{"formula": "HgSnF8", "sg": "Cmmm", "xc": "HSE06", "calculated E_gap [eV]": 3.07}
{"formula": "BaDy2PdO5", "sg": "P4/mbm", "xc": "HSE06", "remark": "4f levels left out", "calculated E_gap [eV]": 4.01}
{"formula": "thallium indium diselenide", "sg": "P63/mmc", "measured": "TlInSe2 (I4/mcm): band gap = 1.12 eV (thermal gap from electrical transport)", "xc": "HSE06", "calculated E_gap [eV]": 0.33}
{"formula": "BiHf2O6Tl", "sg": "R3", "xc": "r2SCANh", "calculated E_gap [eV]": 3.38}